Simulation summary

| Compound | Symmetry | System | Method | Remark | Result | expt. |
|---|---|---|---|---|---|---|
| GeS | R3m | - | LAK | - | calculated smallest direct gap 0.653 eV | GeS (Pnma): smallest direct gap = 1.59 eV (single crystal, 295 K, photoreflectance) |
| Hg6SSe5 | No. 156 | - | PET-MAD-S 1.6 (machine-learned potential) | - | formation energy -0.25 eV per atom | - |
| Mo2S3Se | - | sheet | r2SCAN+rVV10 | doubtful: it includes the strain energy of another functional's geometry | formation energy -0.91 eV per atom | - |
| rock-salt rubidium chloride | - | - | GW (G0W0 from PBE) | - | calculated band gap 7.73 eV | band gap = 8.2 eV (NaCl type) |
| tetragonal zirconia | - | uniaxially strained by -0.5% along [001] | PBEsol | - | energy relative to the unstrained cell 0.353 meV/atom; uniaxial stress, positive in tension -1.521 GPa | - |
| BiPSeTe2 | No. 160 | - | MS2 | doubtful: it includes the strain energy of another functional's geometry | formation energy 0.02 eV per atom | - |
| Hg5S3Se2 | R3m | +2% biaxial strain in the (0001) plane | MACE-MPA-0+D3(BJ) (machine-learned potential) | - | volume 28.0 Å³ per atom | - |
| BiSb3Se3Te3 | R3m | +0.8% biaxial strain in the (001) plane | MACE-MPA-0+D3(BJ) (machine-learned potential) | - | energy relative to the unstrained cell 0.717 meV/atom; mean in-plane stress, positive in tension 0.480 GPa | - |
| B2NAs | No. 156 | - | LDA | - | volume 9.5 Å³ per atom | - |
| rutile TiO2 | P42/mnm | +1.5% biaxial strain in the (001) plane | SevenNet-l3i5 (machine-learned potential) | - | volume 10.9 Å³ per atom | unstrained TiO2 (P42/mnm): volume = 10.41 Å³/atom (diffraction) |
| SrHfBi2Sb4 | No. 123 | ε_biax = +3% in the (001) plane, all other strains zero | PBEsol | - | mean distance to the nearest neighbour 3.273 Å; shortest distance from Sr to its first shell of neighbours 3.524 Å; longest distance from Sr to its first shell of neighbours 4.056 Å | - |
| HfTiSe3Te | - | isolated sheet | PBE | - | calculated band gap 0.00 eV | - |
| FeCrGe | No. 194 | - | vdW-DF-cx | - | magnetic moment 1.36 μB per atom | - |
| HfPtS2Se2 | P2/m | +3.38% shear strain between [001] and [010] | PBEsol | - | calculated smallest direct gap 0.597 eV | - |
| YSc4GaN6 | No. 99 | - | HSE03 | - | calculated smallest direct gap 0.797 eV | - |
| IrGe | No. 62 | ε_biax = +1% in the (001) plane, all other strains zero | r²SCAN | - | mean distance to the nearest neighbour 2.491 Å; shortest distance from Ir to its first shell of neighbours 2.491 Å; longest distance from Ir to its first shell of neighbours 3.213 Å | - |